Computed values

MACE-MPA-0 (machine-learned potential) gives GeSiO4 (Cc) (+1.6% biaxial strain in the (001) plane) a volume of 16.9 Å3/atom.
r2SCAN predicts that Ti3NbB4 (Pm) (-3.6% (010) biaxial strain) has a density of states within about 0.2 eV of the Fermi energy of 0.416 states/eV per atom.
LDA gives Pd3Ru2PtSi3 (Amm2) (+2% (001) biaxial strain) a density of states within about 0.2 eV of the Fermi energy of 0.546 states/eV per atom.
MACE-MPA-0 (machine-learned potential) predicts that SrSnO3 (Cmcm) has an energy difference ΔE with respect to the Pm-3m phase of 20.35 meV/atom.
Measurements on La2Ti2O7 (P21) find a volume of 12.65 Å³/atom (diffraction). r2SCAN gives orthorhombic La2Ti2O7 (Cmc21) a volume of 12.7 Å3/atom.
As measured, unstrained SiC (alpha, wurtzite, P63mc) has an electron mass of 0.6 m_e (300 K). GFN1-xTB (tight binding) predicts that 19H-SiC (-1.2% (0001) biaxial strain) has an electron effective mass m* of 0.60 m_e.
PBE gives MgAgN (Pnma) (+1.6% uniaxial strain along [100], other dimensions held) a calculated E_gap of 0.00 eV.
PBE+U predicts that AgNiMo2O8 (C2/c) has a total magnetic moment per atom of 0.00 μ_B/atom.